Calculated properties

Boltzmann equation in r2SCAN predicts that Gd3InO6 (space group R-3, rhombohedral) (remark: without scattering by spins) has an anisotropy factor κ_lat(max)/κ_lat(min) at room temperature from the BTE with the r2SCAN meta-GGA of 1.15, a κ_lat along the lowest-conductivity axis (T = 300 K, BTE, r²SCAN) of 9.68 W/(m·K) and an isotropic average of the lattice thermal conductivity at room temperature at the r2SCAN level of 10.6 W/(m·K).
Measurements on HfN (Fm-3m) find a volume of 11.53 Å³/atom (diffraction). r2SCAN gives rock-salt HfN a cell volume per atom of 11.6 Å^3/atom.
r2SCAN gives Rb3AgSi4 (space group Pmmn, orthorhombic) a K_0 of 21 GPa.
HSEsol gives Cd4Te3Se (space group Pmm2, orthorhombic) a calculated E_g of 1.31 eV.